Simulation summary

* Ti2SSeTe2 (space group #44): HSE06 theoretical E_g (direct) 0.469 eV
* ScAlO3 (space group #26): HSE06 theoretical E_g (direct) 5.505 eV
* KNaMg2As2 (space group #99): LDA theoretical E_g (direct) 1.014 eV
* B1 MgSe, at 4.5 GPa: HSE06 theoretical E_g (direct) 4.014 eV; vs experiment: MgSe (zinc blende, F-43m) at ambient pressure: band gap 4.05 eV (300 K)
* Na2GeN2 (space group I4/mmm), -1.5% biaxial strain in the (100) plane: r2SCAN theoretical E_g (direct) 0.993 eV
* Li2LaAlO4 (space group #121), +2.4% (110) biaxial strain: PBE0 theoretical E_g (direct) 7.295 eV
* TlGa3Al2As6 (space group P3m1), on the lattice of TlGa3Al2P6: HISS theoretical E_g (direct) 1.218 eV
* tetragonal SrHfO3 (space group #140), +3% (001) biaxial strain: HSE06 theoretical E_g (direct) 5.618 eV; vs experiment: SrHfO3 (Pnma): band gap 6.1 eV (film, spectroscopic ellipsometry)
* SrRuZnH6 (space group #160), constrained to the SrRuCdH6 lattice: HSE06 theoretical E_g (direct) 3.628 eV
* In2C3N6 (space group #12), +3% uniaxial deformation along [100]: HLE17 theoretical E_g (direct) 1.820 eV
* Pb2CdSe2Te (space group #156): PBEsol theoretical E_g (direct) 0.442 eV
* CsRbAlInO4 (space group P2/m): r2SCAN+D3(BJ) theoretical E_g (direct) 3.235 eV
* CaAgSb (space group P63mc): r2SCANh theoretical E_g (direct) 1.281 eV
* GeSi7 (space group #25): B1WC theoretical E_g (direct) 1.363 eV
* CaZn2PBr3 (space group #6): GW (G0W0@HSE06) theoretical E_g (direct) 3.644 eV
* AsSCl (space group #186): HSE06+D3(BJ) theoretical E_g (direct) 2.116 eV
* SrCaSn (space group #216): PBEsol0 theoretical E_g (direct) 1.708 eV, polycrystalline shear modulus in the Voigt-Reuss-Hill approximation 20.20 GPa, VRH Young's modulus 49.93 GPa, c11 66.25 GPa, c12 14.14 GPa, c44 17.02 GPa
* Sr2Ge (space group #225): MN12-SX theoretical E_g (direct) 0.860 eV
* Ca4N2ClI (space group #166), +2.4% (11-20) biaxial strain: GAM theoretical E_g (direct) 2.036 eV
* SrTiN2 (space group #129): LDA theoretical E_g (direct) 0.657 eV; vs experiment: band gap 1.63 eV (polycrystal, optical absorption edge)
* Cu2ZnIn2Se5 (space group Cm): HSE06 theoretical E_g (direct) 0.766 eV
* ZnIn2Se4 (space group #160), constrained to the ZnIn2S4 lattice: HSE06+D3(BJ) theoretical E_g (direct) 1.291 eV; vs experiment: unstrained ZnIn2Se4 (phase not stated): smallest direct gap 2.0 eV
* ZrSiC2 (space group #156), at 2.5 GPa: LDA (VWN) theoretical E_g (direct) 0.797 eV
* SrCaGe2Se4 (space group P2/m), -2.4% biaxial strain in the (001) plane: HSE06 theoretical E_g (direct) 2.063 eV
* Cu2HgSnSe2Te2 (space group #42), -1% uniaxial deformation along [010]: HSE06 (remark: doubtful) theoretical E_g (direct) 0.231 eV
* 2H-YCuO2: QSGW theoretical E_g (direct) 5.290 eV
* Al3PAs2 (space group #186), -1% uniaxial deformation along [1-100]: HSE06 theoretical E_g (direct) 2.670 eV
* In3Ga2AlSb6 (space group #21): r2SCANh theoretical E_g (direct) 0.702 eV
* Sr2InO3Cl (space group P4/nmm): PBEsol theoretical E_g (direct) 3.014 eV
* GeCu2O4 (space group Fddd), +1% biaxial strain in the (110) plane: HSE06 theoretical E_g (direct) 3.732 eV, largest atomic spin magnetic moment 0.761 Bohr magnetons, energy relative to the unstrained structure 1.101 meV/atom, average in-plane normal stress (+ tensile, − compressive) 1.600 GPa; vs experiment: unstrained GeCu2O4 (I41/amd): ordered moment 0.89 μB (for Cu, 2 K, neutron powder diffraction)
* CaMgAsI (space group #166), constrained to the CaMgSbI lattice: DD-RSH-CAM theoretical E_g (direct) 3.430 eV
* Ga3Al2P5 (space group Imm2): HSE06 theoretical E_g (direct) 2.352 eV